First-principles data

a (001)-oriented Tb3Au5Zn6 surface [Immm] was studied in r2SCAN, where its γ_surf equals 1.26 J/m^2.

Within HSE06, BaHgGeTe4 [Ama2] is found to have a calculated energy gap of 1.14 eV.

Within r2SCAN, Ag2Cd2GaAsSe6 [Cm] is found to have a ρ_calc of 5.56 g/cc, a decomposition energy ΔE_d (compound minus competing phases) of 37 meV per atom and an E_coh of 2.85 eV per atom.

Within strained cells' stresses (r2SCAN), Ga4SnO8 [C2/m] is found to have a P-wave modulus (AMSET input) of 262 GPa.

a (110)-oriented full-Heusler Co2MnAl surface was studied in r2SCAN, where its γ_surf equals 2.36 J/m^2.

Within r2SCAN+rVV10, Sc2MoOs3 [P-3m1] is found to have a total magnetic moment per atom of 0.00 μ_B/atom.

Within r2SCAN, CaB2O4 [P21/c] is found to have a total magnetic moment per atom of 0.00 μ_B/atom.

a (0001)-oriented RbSn2P2 surface [R-3m] was studied in r2SCAN, where its γ_surf equals 0.48 J/m^2.

Within LDA, RbAuZn [P-3m1] is found to have a G of 10 GPa and a tensile modulus of 26 GPa.

Within HSE06, InS [R3m] is found to have a p-type Fermi surface complexity factor calculated with the HSE06 hybrid functional of 3.1, a minimum effective mass of holes over all directions at the HSE06 level of 0.21 m_e, a largest eigenvalue of the HSE06 hole effective mass tensor of 2.72 m_e, a min[E_VB1(k) − E_VB2(k)] for the top two valence bands near the VBM (HSE06) of 1.30 eV, an assured HSE06 complexity factor for holes of 3.1 and an assured DOS mass m_d* for holes from HSE06 of 1.17 m_e.

NaLi3Cu2Sn2 [R3m] was studied in r2SCAN, where its G equals 32 GPa and its tensile modulus equals 79 GPa.

a (11-20)-oriented Ba3Ir2O9 surface [R-3c] was studied in r2SCAN, where its γ_surf equals 0.64 J/m^2.

Within HSE06, SnWO4 [Pnna] is found to have an enthalpy of formation of -1.83 eV per atom. Experimentally, SnWO4 (phase not stated) has a formation enthalpy of -1163 kJ/mol (298 K).

Within Boltzmann equation in r2SCAN+rVV10, Tl3AsS3 [R3m] (temperature: 300) is found to have a mean phonon Γ/ω at 300 K (r2SCAN BTE) of 9.16 %.

NaCu3S3 [P63/mmc] was studied in r2SCAN+rVV10, where its volume equals 17.0 A^3/atom.

Within r2SCAN+U with the gap of HSE06, with independent particles, Ti6TaV3O22 [P1] is found to have a thin-film extinction coefficient (k) at λ = 248 nm of 1.61 and a refractive index n of the film at 248 nm of 2.93.

Within Boltzmann equation in PET-OMat, on a structure that the potential relaxed and DFT didn't, Mg2NiO3 [P-3m1] (temperature: 300) (remark: without scattering by spins) is found to have a MLIP-BTE ⟨κ_lat⟩ at 300 K of 19.39 W/(m·K), a κ_L along the highest-κ_L direction (BTE, MLIP, 300 K) of 21.76 W/(m·K), a lattice thermal conductivity along the least conductive direction at 300 K (BTE, machine-learned potential) of 14.64 W/(m·K), a max-to-min anisotropy ratio of the phonon thermal conductivity at 300 K from BTE calculations with a machine-learned force field of 1.49, a directionally averaged lattice thermal conductivity κ_L of the isotopically pure crystal at 300 K from the phonon BTE with an ML potential of 20.50 W/(m·K) and a MLIP lattice thermal conductivity in the a direction at 300 K from the phonon BTE of 21.76 W/(m·K).

a (10-10)-oriented TaReP2 surface [P-6m2] was studied in r2SCAN, where its γ_surf equals 1.83 J/m^2.

triclinic perovskite BiNiO3 (temperature: 300) was studied in HSE06, where its Γ_4ph/Γ_total of heat-carrying modes (300 K, BTE, HSE06) equals 13.3 % and its Λ_50 at 300 K (phonon BTE, HSE06) equals 34.3 nm.

Within r2SCAN+U, Li3Cu3Mg15Ni16TaO38 [R3] (temperature: 300) (remark: without scattering by spins) is found to have a r2SCAN+U Boltzmann-transport lattice thermal conductivity κ_l along the highest-κ direction at 300 K of 6.40 W/(m·K), a directionally averaged isotopically pure lattice thermal conductivity κ_lat at 300 K from the Boltzmann transport equation with r²SCAN+U of 5.90 W/(m·K), a BTE-calculated LTC along the a axis at 300 K using r2SCAN+U of 5.62 W/(m·K), a b-axis lattice thermal conductivity κ_l at T = 300 K from Boltzmann transport theory at the r²SCAN+U level of 5.62 W/(m·K) and a κ_L along c at 300 K (r2SCAN+U, phonon BTE) of 6.40 W/(m·K).

Ta8MoGa2Ge [Cccm] was studied in r2SCAN, where its G equals 62 GPa and its tensile modulus equals 169 GPa.

Li3Pt4Ge [Cmmm] (spin-orbit: if heavy) was studied in Ziman's formula (on r2SCAN's electron-phonon coupling, with PBEsol's spin-orbit correction), where its (1/ρ)(dρ/dT) of the phonon-limited resistivity at 300 K in r2SCAN with any SOC correction equals 0.364 % per K.

Sb2O2ClF [Pc] was studied in r2SCAN+rVV10, where its total magnetic moment per atom equals 0.00 μ_B/atom.

Within HSE06, ordoñezite (ZnSb2O6) is found to have a volume of 11.3 A^3/atom. As measured, it has a volume of 11.19 Å³/atom (diffraction).